ZnIn2Se4 (P-42m) by r2SCAN meta-GGA -> calculated band-gap energy 1.38 eV [experiment: ZnIn2Se4 (defect chalcopyrite, I-4): band gap = 1.82 eV (298 K)]
hexagonal Zr3Ag (P-6m2, No. 187) by r2SCAN meta-GGA -> in-plane ρλ product 11.09 10⁻¹⁶ Ω m², ρλ along the c-axis 12.33 10⁻¹⁶ Ω m²
In3SbTe2 (Immm), on the lattice of Sc3SbTe2 by DFT (PBEsol) -> lowest Γ-point phonon frequency excluding acoustic modes (imaginary reported as negative) 38.24 cm-1
rhombohedral CdMgS2 (R3m, No. 160), at 6 GPa by PBEsol+D3(BJ) -> volume 21.2 A^3/atom
tetragonal KHBr2 (I4/mcm, No. 140) by SevenNet-0 (machine-learned potential) -> lowest Γ-point phonon frequency excluding acoustic modes (imaginary reported as negative) -662.9 cm-1
tetragonal NiCuLaGe2 (I-4m2, No. 119), on the lattice of LaCuAuGe2 by r2SCAN meta-GGA -> ρλ along the c-axis 11.07 10⁻¹⁶ Ω m²
SO3 (P21/c), +4.5% shear strain between [001] and [010] by HSE06+D3(BJ) (remark: without LO-TO splitting) -> top zone-centre optical mode 1564 cm-1
CaLa2SbN (P4/mmm) by DFT-LDA -> mean density of states in a window of roughly ±0.2 eV centred on EF 0.670 states/eV per atom
hexagonal Zn3Pt2Ca (P6/mmm, No. 191) by PET-MAD-S 1.6 (machine-learned potential) -> lowest Γ-point phonon frequency excluding acoustic modes (imaginary reported as negative) 85.35 cm-1
omega-Zr (P6/mmm) by DFT (PBEsol) -> volume 22.2 A^3/atom [experiment: Zr (Im-3m): volume = 23.72 Å³/atom (diffraction)]
GeSi3 (P-6m2), -3% biaxial strain in the (0001) plane by DFT-LDA -> strain energy per atom 26.85 meV atom⁻¹, average in-plane stress (tensile positive) -7.363 GPa
cubic Ni7Ru (Fm-3m, No. 225) by DFT (PBEsol) -> C44 149.1 GPa, largest on-site spin moment 0.790 μB, νH 0.303, longitudinal wave velocity of the polycrystalline aggregate 6.244 km s⁻¹, speed of sound (shear waves, polycrystal) 3.318 km s⁻¹, elastic-constant Debye temperature TD 498.9 K
rhombohedral HfCuLiBr6 (R3, No. 146), +1.5% shear strain between [1-100] and [0001] by HSE06+D3(BJ) -> lowest Γ-point phonon frequency excluding acoustic modes (imaginary reported as negative) 42.03 cm-1
tetragonal Cd4Sr2Ba2Si3Ge (I4mm, No. 107), on the lattice of Ba2Sr2Mg4Si3Ge by r2SCAN meta-GGA (remark: without LO-TO splitting) -> top zone-centre optical mode 234 cm-1
PtCu3 (R-3m), on the lattice of PtNi3 by DFT-LDA -> calculated band-gap energy 0.00 eV [experiment: unstrained PtCu3 (disordered fcc (A1), Fm-3m): band gap = 0 eV (metallic, no gap)]
zincblende CdSe (F-43m, No. 216), -1% biaxial strain in the (110) plane by PET-OMat-S (machine-learned potential) -> strain energy per atom 1.353 meV atom⁻¹, average in-plane stress (tensile positive) -0.721 GPa
PtCl3I (C2/m) by rVV10 -> Voigt–Reuss–Hill shear modulus 12.89 GPa, Young's modulus (Voigt–Reuss–Hill average) 33.85 GPa, νH 0.313
Heusler InAg2Li by HISS -> volume 18.0 A^3/atom [experiment: volume = 17.72 Å³/atom (diffraction)]
Hf4SnPbAs6 (I-42m) by DFT (PBEsol) -> a-axis lattice constant 5.408 Å, unit-cell parameter c 16.37 Å, density 10.33 g/cm³, ⟨dNN⟩ 2.751 Å, minimum first-shell distance around Sn 2.704 Å, distance from tin to the furthest atom in its first coordination sphere 2.987 Å
cubic In2MnV (F-43m, No. 216) by HSE06 hybrid DFT -> net magnetic moment μ 2.13 μ_B/atom
cubic diamond (C), +2.4% uniaxial strain along [111] by r2SCAN meta-GGA -> lowest Γ-point phonon frequency excluding acoustic modes (imaginary reported as negative) 1249 cm-1, directionally averaged lattice thermal conductivity κL at 300 K 2053 W/(m·K), basal-plane (⊥ c) lattice thermal conductivity at T = 300 K 2092 W/(m·K), lattice thermal conductivity κL along c at 300 K 1975 W/(m·K), Tr(κL)/3 at 300 K with zero isotopic mass variance 2921 W/(m·K) [experiment: unstrained C (Fd-3m): thermal conductivity = 2200 W/(m K) (300 K); unstrained C (diamond, Fd-3m): thermal conductivity = 2000 W/(m K), thermal conductivity = 2100 W/(m K) (typical value)]
monoclinic ScZnCuSe3 (Cm, No. 8) by r2SCAN meta-GGA -> average distance from the Sc site to its 4 nearest neighbors 2.576 Å
tetragonal Li5PS (P4/mmm, No. 123) by rev-vdW-DF2 (remark: without LO-TO splitting) -> top zone-centre optical mode 479 cm-1
tetragonal AlSc2N3 (I4/mmm, No. 139), +2.25% uniaxial strain along [001] by r2SCAN meta-GGA -> strain energy per atom 5.001 meV atom⁻¹, axial stress under uniaxial loading (tensile positive) 6.701 GPa
trigonal BaSi2 (P-3m1), +3.6% shear strain between [0001] and [1-100] by HSE06 hybrid DFT -> lowest Γ-point phonon frequency excluding acoustic modes (imaginary reported as negative) 122.3 cm-1
orthorhombic Pd2Au5Ni (C222, No. 21) by r2SCAN meta-GGA -> volume 16.0 A^3/atom
tetragonal Al5P2As2Sb (I-4m2, No. 119) by DFT (PBEsol) -> volume 23.0 A^3/atom
InGaAl4P6 (P3m1), -1% biaxial strain in the (0001) plane by r2SCAN meta-GGA -> a-axis lattice constant 3.880 Å, unit-cell parameter c 19.33 Å, density 3.152 g/cm³, ⟨dNN⟩ 2.374 Å, minimum first-shell distance around In 2.469 Å, distance from indium to the furthest atom in its first coordination sphere 2.545 Å
LaFe2Si (R-3m) by PBEsol+SOC -> net magnetic moment μ 0.67 μ_B/atom
monoclinic IrSbP (P2_1/c, No. 14), -1.5% biaxial strain in the (001) plane by r²SCAN+SOC -> strain energy per atom 10.36 meV atom⁻¹, average in-plane stress (tensile positive) -6.075 GPa
tetragonal CoMo2 (I4/mcm, No. 140) by LAK -> calculated band-gap energy 0.00 eV
L12 Pt3Fe (Pm-3m, No. 221), -1.5% uniaxial strain along [110] by DFT (PBEsol) (remark: not the ground state) -> mean density of states in a window of roughly ±0.2 eV centred on EF 1.167 states/eV per atom, ⟨vF⟩ 3.075 10⁵ m/s, spin polarization near the Fermi level -41.63 %, largest on-site spin moment 3.257 μB, strain energy per atom 3.100 meV atom⁻¹, axial stress under uniaxial loading (tensile positive) -4.752 GPa [experiment: unstrained Pt3Fe (Cu3Au type, Pm-3m): ordered moment = 3.3 μB (for Fe, 0 K, saturation moment)]